| compound | symmetry | system | theory | remark | result | experiment |
|---|---|---|---|---|---|---|
| GaAs | - | - | DFT (LDA) | - | bulk modulus B 73 GPa | bulk modulus = 75.5 GPa (zincblende, 300 K) |
| CsNa$_2$ | P6$_3$/mmc | - | DFT (LDA) | - | volume per atom 48.3 Å³/atom | - |
| BP | P6$_3$/mmc | - | GFN1-xTB (tight binding) | doubtful: it relaxed to a cell whose proportions differ from the given one's by over 8% | N(E) within ~0.2 eV of E$_F$ 0.455 states/eV per atom; Fermi velocity averaged over the Fermi surface 8.796 10⁵ m/s; energy relative to wurtzite 1063 meV/atom | - |
| Ni$_2$GaSb | Pmn2$_1$ | (001) plane strained biaxially by +1.2% | DFT-PBEsol | - | cell length a 3.712 Å; lattice constant b 5.569 Å; c 5.729 Å; mass density 8.661 g/cc; mean distance to the closest neighbouring atom 2.433 Å; minimum distance from Sb to its nearest neighbors 2.485 Å | - |
| CrN | P-6m2 | +2.4% biaxial strain in the (11-20) plane | DFT-PBE | - | cell length a 2.722 Å; c 2.659 Å; mass density 6.537 g/cc; mean distance to the closest neighbouring atom 2.038 Å; minimum distance from Cr to its nearest neighbors 2.038 Å; maximum distance from Cr to its first-shell neighbors 2.069 Å | unstrained CrN (cubic, Fm-3m): density = 6.14 g/cm³ (theoretical density) |
| Co$_2$Pd$_2$Si$_3$Ge | Pm | - | PET-OMat-S (machine-learned potential) | - | volume per atom 13.8 Å³/atom | - |
| PdNiGeSi | P2$_1$/m | (001) plane strained biaxially by +1.5% | vdW-DF-cx | - | N(E) within ~0.2 eV of E$_F$ 0.349 states/eV per atom | - |
| Pb$_2$SnTiO$_6$ | Fm$\bar{3}$m | - | DFT-PBE | - | mass density 8.512 g/cc; mean distance to the closest neighbouring atom 2.161 Å; cell length a 8.084 Å; mean Sn-site bond distance (CN = 6) 2.067 Å | - |
| B1 MgTe | - | - | MACE-MPA-0+D3(BJ) (machine-learned potential) | - | bulk modulus B 47 GPa | - |
| wurtzite InAs | P6$_3$mc | - | DFT-PBE | - | volume per atom 29.6 Å³/atom | InAs (F-43m): volume = 27.79 Å³/atom (diffraction) |
| hexagonal Y$_2$O$_3$ | P$\bar{3}$m1 | - | DFT-PBEsol | - | hole effective mass m$_h$* harmonically averaged over directions 0.874 m_0 | - |
| CuO | - | 2D sheet, lattice parameters set to SnO values | DFT-HSE06 | - | calculated E$_g$ 0.00 eV | - |
| TiWO$_5$ | Pmn2$_1$ | (001) plane strained biaxially by -2.4% | DFT-r2SCAN | - | strain energy 15.38 meV/atom; average of the two in-plane principal stresses (tension taken as positive) -7.826 GPa | - |
| Hf2NbMoC4 | R3m | - | PET-OMat-S (machine-learned potential) | - | G$_{VRH}$ 174.9 GPa; Hill-averaged Young's modulus 430.7 GPa; elastic stiffness constant C$_{11}$ 484.4 GPa; elastic stiffness constant C$_{12}$ 147.6 GPa; elastic stiffness constant C$_{13}$ 165.6 GPa; elastic stiffness constant C$_{33}$ 475.8 GPa | - |
| ThPt$_2$Ge$_2$ | P4/nmm | - | DFT-PBEsol | - | volume per atom 18.7 Å³/atom | - |
| RuCoAgAl | F-43m | on the lattice of RuRhAgAl | DFT-PBE | - | magnetization M 0.49 μ_B/atom | - |